Simulation summary

compound & space group & system & functional & remark & work function Φ [eV] & measured \\
\hline
(001)-oriented PtSn$_4$ surface & Ccce & film thickness 9.6 Å & rev-vdW-DF2 & - & 4.5 & PtSn4 (orthorhombic PtSn4, Ccce): work function = 4.7 eV (film, (010) face, photoemission secondary electron cut-off) \\
(001)-oriented CdSb$_4$ surface & P2$_1$/c & film thickness 9.1 Å & RPBE & - & 4.5 & - \\
TiNbMo2 & Imm2 & (010) surface, 4.5 Å film & PBE & - & 4.3 & - \\
(100)-oriented TiTaSi$_2$ surface & Immm & film thickness 5.4 Å & PBE & - & 4.1 & - \\
Ni3AgZn4 & Cmmm & (010) surface, 18.0 Å film & PBE & - & 4.4 & - \\
(11-20)-oriented cobalt aluminide surface & P-6m2 & film thickness 4.1 Å & PBEsol & - & 4.2 & - \\
(110)-oriented BaFe$_2$S$_3$ surface & Cmcm & film thickness 20.3 Å & PBE & doubtful & 3.4 & - \\
TaNbSb2 & Imm2 & (100) surface, 3.7 Å film & PBEsol & - & 4.8 & - \\
β-FeB & Pnma & (001) surface, 9.9 Å film & PW91 & - & 4.6 & FeB (Pnma): work function = 3.6 eV \\
(11-20)-oriented hcp hafnium surface & - & film thickness 8.0 Å & optB88-vdW & - & 2.8 & Hf (hcp, P63/mmc): work function = 3.9 eV (photoemission) \\
(11-20)-oriented SnSi$_4$C$_3$Ge$_2$ surface & R3m & film thickness 7.0 Å & r2SCAN+SOC & - & 4.7 & - \\
(100)-oriented Y$_2$AlSnGe$_2$ surface & C2/m & film thickness 15.6 Å & AM05 & - & 2.5 & - \\
(001)-oriented PdSbTe surface & P2$_1$3 & film thickness 13.3 Å & optB86b-vdW & - & 4.8 & - \\
(0001)-oriented MnCo$_2$ surface & P-3m1 & film thickness 6.0 Å & PBEsol & doubtful & 4.9 & - \\
(010)-oriented ordered Hf$_{0.5}$Ti$_{0.5}$Si$_2$ surface & Amm2 & film thickness 7.2 Å & LDA & - & 4.5 & - \\
PtAuSn$_8$ & - & (010) surface slab, roughly 12 angstroms thick, using the ordered phase's crystallographic axes, outermost tin atoms replaced by lead & HSE06 & - & 3.6 & - \\
(100)-oriented AgNiIn surface & I4mm & film thickness 9.4 Å & r²SCAN & - & 4.3 & - \\
(10-10)-oriented Zr$_3$Te$_2$S surface & R32 & film thickness 5.5 Å & PBEsol & - & 4.0 & - \\
PdTeSe & P3m1 & (11-20) surface, 7.9 Å film & r2SCAN+rVV10 & - & 4.8 & - \\
(001)-oriented PtPdZn$_2$ surface & Cmcm & film thickness 8.1 Å & PBE & - & 4.6 & - \\
Au & Im-3m & (111) surface, 9.4 Å film & rSCAN & - & 5.0 & Au (fcc, Fm-3m): work function = 5.26 eV (single crystal, (111) face) \\
(010)-oriented HfTiN surface & Cmmm & film thickness 7.5 Å & PBEsol & - & 3.6 & - \\
(100)-oriented Ag$_2$CuSn surface & Pmn2$_1$ & film thickness 6.9 Å & PBEsol & - & 4.5 & - \\
YAl2N3 & P21/m & (100) surface, 5.6 Å film & r2SCAN+SOC & - & 2.9 & - \\